Calculated properties

With PBE, we obtain for MnFePtCo9 (space group P3m1) (+2% biaxial strain in the (0001) plane) a strain along the (0001) plane normal of -1.155 %.
With PET-MAD-S 1.6+D3(BJ) (machine-learned potential), we obtain for HfSSe (space group No. 12) (remark: without LO-TO splitting) a highest phonon wavenumber at q = 0 (without LO–TO splitting) of 306 cm⁻¹.
With r2SCAN, we obtain for trigonal Te a mean atomic volume of 35.8 A^3/atom. Experiment gives Te (P3121) a volume of 33.77 Å³/atom (diffraction).
Calculations on Y3NiAlS7 (space group No. 173) with PBE (remark: not the ground state; doubtful) yield a c-axis length of 6.120 Å, a distance from nickel to the closest atom in its first coordination shell of 2.429 Å and a longest center-to-vertex distance in the Ni coordination polyhedron of 2.454 Å.
With HSE06@PBE, we obtain for vacancy-ordered double perovskite K2PtBr6 (space group No. 225) (on the lattice of K2PtCl6) a calculated band gap of 1.74 eV.
With SCAN, we obtain for PtGe (space group No. 198) a DOS within ~0.2 eV of E_F of 0.299 states/eV per atom.
Calculations on PtAgCuAl (space group No. 47) (+0.8% uniaxial strain along [010]) with r2SCAN yield a mean atomic volume of 14.4 A^3/atom.
Calculations on α-Ti3Au (space group No. 221) with r2SCAN yield a Fermi-level density of states of 1.722 states/eV per atom, a Hill-averaged shear modulus G_H of 23.53 GPa, a Hill-averaged Young's modulus of 66.96 GPa, an elastic stiffness c11 of 180.3 GPa, an elastic stiffness c12 of 126.0 GPa and an elastic stiffness c44 of 21.38 GPa.
With PBEsol, we obtain for MgZnO2 (space group No. 6) (+2.25% shear strain between [001] and [010]) an E_strained − E_unstrained of 0.686 meV/atom and a shear stress component of 0.822 GPa.
With PBEsol, we obtain for CSi7 (space group No. 146) an a of 8.752 Å, a c-axis length of 5.629 Å, a ρ of 2.783 g/cc, a nearest-neighbor distance averaged over all atoms of 2.078 Å, a distance from silicon to the closest atom in its first coordination shell of 1.904 Å and a longest center-to-vertex distance in the Si coordination polyhedron of 2.352 Å.
With PBE, we obtain for hcp Al (-1% biaxial strain in the (0001) plane) a mean atomic volume of 16.4 A^3/atom. Measurements on unstrained Al (Fm-3m) find a volume of 16.41 Å³/atom (diffraction).
Calculations on alpha-LiAlO2 (space group No. 166) (-0.5% uniaxial strain along [0001]) with PBE yield a static k value of 12.2.
Calculations on AgInI2 (space group No. 140) (+2% biaxial strain in the (110) plane) with r2SCAN yield a mean atomic volume of 34.7 A^3/atom.
With PBE, we obtain for Cr2CN (space group No. 123) (remark: not the ground state) a formation energy of -0.12 eV per atom.
With PET-OMat-S (machine-learned potential), we obtain for SnGe (space group P63mc) a mean atomic volume of 30.1 A^3/atom.
With LDA, we obtain for Sr2MgMoO6 (space group I4/m) (remark: doubtful: it includes the strain energy of another functional's geometry) a formation energy of -3.05 eV per atom.
Calculations on CdZn2O3 (space group No. 44) with HSE06@PBE yield a calculated direct band gap of 1.743 eV.
Calculations on BaMnSb2 (space group No. 139) (+2.4% biaxial strain in the (001) plane) with PBE (remark: not the ground state) yield a net spin moment of 1.02 Bohr magnetons per atom.
Calculations on LiBiO3 (space group R-3c) (on the lattice of LiNbO3) with PBE yield a nearest-neighbor distance averaged over all atoms of 1.847 Å and an average nearest-neighbor distance at the 6-coordinate Bi site of 2.065 Å.
Calculations on Si2GeO6 (space group C222) (-1% biaxial strain in the (001) plane) with PBE yield a mean atomic volume of 14.8 A^3/atom.
Calculations on Sr2Ag2SiGe (space group No. 25) with PET-OMat-S (machine-learned potential) (remark: doubtful: it relaxed to a cell whose proportions differ from the given one's by over 8%) yield a B_0 of 44 GPa.
Calculations on TaNbW2S8 (space group No. 187) with LDA yield a DOS within ~0.4 eV of E_F of 0.337 states/eV per atom.
Calculations on MgHgS2 (space group P-4m2) (-3.6% biaxial strain in the (001) plane) with PBEsol yield an a of 3.965 Å, a c-axis length of 5.964 Å, a ρ of 5.119 g/cc, a nearest-neighbor distance averaged over all atoms of 2.456 Å, a distance from magnesium to the closest atom in its first coordination shell of 2.431 Å and a longest center-to-vertex distance in the Mg coordination polyhedron of 2.431 Å.
With vdW-DF-cx, we obtain for Fe2Au3Ni3 (space group No. 115) a mean atomic volume of 13.4 A^3/atom.
With PBEsol, we obtain for α-Mg3Bi2 (space group No. 164) a mean atomic volume of 27.5 A^3/atom.
Calculations on Mg4TiN4 (space group No. 215) with PBE yield a static k value of 15.5.
With PBE, we obtain for CoPtPdNi (space group No. 65) (+1% uniaxial strain along [001]) a net spin moment of 0.80 Bohr magnetons per atom.
With SCAN, we obtain for YScO3 (space group No. 194) (+2.4% biaxial strain in the (10-10) plane) a calculated direct band gap of 3.600 eV.
With PBEsol, we obtain for ScInGa2O6 (space group No. 164) (-1% biaxial strain in the (10-10) plane) a lowest optical phonon frequency at Γ (imaginary shown as negative) of 95.89 cm⁻¹, an orientationally averaged electronic relative permittivity ε_r,∞ of 4.495 and a zero-frequency electronic refractive index (directional average) of 2.120.
With LDA, we obtain for hcp Fe (space group No. 194) an a of 2.407 Å, a c-axis length of 3.804 Å, a ρ of 9.719 g/cc, a nearest-neighbor distance averaged over all atoms of 2.356 Å, a distance from iron to the closest atom in its first coordination shell of 2.356 Å and a longest center-to-vertex distance in the Fe coordination polyhedron of 2.407 Å. In experiments on Fe (α, Im-3m), the density is 7.87 g/cm³.
Calculations on RuIrO4 (space group No. 65) (-0.8% biaxial strain in the (010) plane) with PBEsol yield a calculated band gap of 0.00 eV.
Calculations on Ga4Al2P5As (space group No. 8) (+2% biaxial strain in the (001) plane) with PBEsol yield a longest center-to-vertex distance in the Al coordination polyhedron of 2.446 Å and a strain along the (001) plane normal of -1.526 %.